Calculations on KAlSTe (Pmm2) (at 4.5 GPa) with r2SCAN meta-GGA yield a volume of 29 Å³/atom. With r2SCAN+D3(BJ)-ATM+SOC, we obtain for cubic NaTaO3 (Pm-3m) (at 16 GPa) (remark: doubtful) a hole mass (harmonic mean over directions) of 1.529 m_e. Calculations on α-W2C (P-3m1) (+0.8% biaxial strain in the (0001) plane) with MACE-MPA-0 (machine-learned potential) yield a lowest optical phonon at the zone centre (negative if imaginary) of 78.63 cm⁻¹. With r2SCAN meta-GGA, we obtain for Ca2TiVO6 (P4/mmm) (at 6 GPa) a spin polarisation near the Fermi level of 97.54 %. Calculations on Lu1 Nb1 O4 (P-4m2) with r2SCAN meta-GGA yield a volume of 11 Å³/atom. With r2SCAN meta-GGA, we obtain for AgGa (Pm-3m) a density of states within about 0.2 eV of the Fermi level of 0.349 states/eV per atom, an elastic constant C11 of 67.21 GPa, an elastic constant C12 of 81.31 GPa and an elastic constant C44 of 0.83 GPa. With DFT-LDA, we obtain for zinc-blende CdSe (F-43m) a bulk modulus of 56 GPa. Measurements on CdSe (P63mc) find a bulk modulus of 53 GPa. Calculations on a two-dimensional structure of Bi1 S3 Sb1 with PBE+D3(BJ) yield an electron affinity of 5.2 eV. Calculations on insoluble anhydrite (CaSO4) with HSE06@PBE yield a calculated band gap of 8.1 eV. With r2SCANh, we obtain for Nb1 O6 Sc1 Sr2 (I4/m) (+3% strain applied along the [100] axis) a calculated smallest direct gap of 4.222 eV. Calculations on ordered Cs0.5Rb0.5Cl0.75Br0.25 (P4mm) (under biaxial strain of +0.8% in the (100) plane) with PET-MAD-S 1.6 (machine-learned potential) yield an energy relative to the unstrained cell of 0.447 meV/atom and a mean in-plane stress, positive in tension of 0.267 GPa. Calculations on Fe4 In9 La11 (Cmmm) with DFT (PBE) yield a formation energy of -0.3 eV/atom. With DFT-LDA, we obtain for Ga2 Mn1 Se4 (I-42m) a largest spin moment on one atom of 4.581 μB. In experiments on Ga2 Mn1 Se4 (I-4), the ordered moment is 4.8 μB (for Mn, neutron powder diffraction at 4.2 and 3 K). Calculations on ordered W0.5Mo0.5O3 (Cmmm) with PET-OMat-S (machine-learned potential) yield a shear modulus (Hill average) of 105.5 GPa, a Young's modulus (Hill average) of 259.8 GPa, a Poisson's ratio (Hill average) of 0.231, a longitudinal speed of sound in a polycrystal of 7.721 km/s, a transverse speed of sound in a polycrystal of 4.565 km/s and an elastic Debye temperature of 605.1 K. Calculations on ordered Ge2.5Si0.5N4 (R-3m) with DFT (PBEsol) yield a calculated band gap of 2.1 eV. With CHGNet 0.3.0 (machine-learned potential), we obtain for rock-salt YAs (Fm-3m) a volume of 25 Å³/atom. Experimentally, it has a volume of 24.21 Å³/atom (diffraction).